Computed values

r2SCAN meta-GGA predicts that Ga3 Hf4 V1 in I4/mcm has a mean atomic volume of 18 Å³/atom.
r2SCAN-L predicts that GaAl2NP2 in Imm2 has a mean atomic volume of 17 Å³/atom.
r2SCAN meta-GGA predicts that Ga1 Ni1 Pt1 Sc1 in P-6m2 has a mean atomic volume of 16 Å³/atom.
r2SCAN meta-GGA gives ZrCu2In in Fm-3m a mean atomic volume of 16 Å³/atom. As measured, ZrCu2In (Fm-3m) has a volume of 16.15 Å³/atom (diffraction).
vdW-DF-C09 predicts that As1 Bi1 Se3 in R3m has a mean atomic volume of 26 Å³/atom.
HISS gives Pb3 Se4 Zn1 in Pm-3m a mean atomic volume of 27 Å³/atom.
DFT (PBEsol) predicts that Ti6W3CoNi2 in Cmmm has a mean atomic volume of 14 Å³/atom.
r2SCAN+D3(BJ)-ATM gives Zn2Cd4S5Se in P1 a mean atomic volume of 24 Å³/atom.
r2SCAN meta-GGA gives Ag1 O2 Tl1 in R-3m a mean atomic volume of 16 Å³/atom.
r2SCAN meta-GGA predicts that Sc3 Si1 Te2 in C2/m has a mean atomic volume of 24 Å³/atom.
r2SCAN+rVV10 predicts that MgCdS2 in Pmc21 has a mean atomic volume of 24 Å³/atom.
DFT (PBEsol) predicts that Ag3 Ba2 In4 Li1 in P-4m2 has a mean atomic volume of 26 Å³/atom.
mBEEF gives Cd1 Mg3 P3 Rb1 in Pmm2 a mean atomic volume of 25 Å³/atom.
HSE06 hybrid DFT predicts that Pb5STe2Se2 in Imm2 has a mean atomic volume of 31 Å³/atom.
MACE-MPA-0 (machine-learned potential) gives ordered Cs0.25Rb0.75ScS2 in R3m a mean atomic volume of 25 Å³/atom.
PET-OMat-S (machine-learned potential) predicts that Co2 Ni5 Pd2 in C2/m has a mean atomic volume of 12 Å³/atom.
r2SCAN meta-GGA gives NiAgSe3 in C2/m a mean atomic volume of 20 Å³/atom.
SCAN+rVV10 gives ordered Sr0.75Ca0.25O in Pm-3m a mean atomic volume of 16 Å³/atom.
r2SCAN meta-GGA predicts that K2 Mg1 Se4 Zr1 in P2/m has a mean atomic volume of 26 Å³/atom.
DFT (PBEsol) predicts that Be1 Pb1 Se3 Sn1 in P21/m has a mean atomic volume of 26 Å³/atom.
BEEF-vdW predicts that Ba1 Mg6 Zn4 in P-6m2 has a mean atomic volume of 23 Å³/atom.
DFT-LDA predicts that Cu3 S5 Sr2 in Immm has a mean atomic volume of 19 Å³/atom.
DFT (PBEsol) gives Ba2Cu2PAs in Amm2 a mean atomic volume of 24 Å³/atom.
r2SCAN meta-GGA gives Ti3Co2Cu in P-3m1 a mean atomic volume of 14 Å³/atom.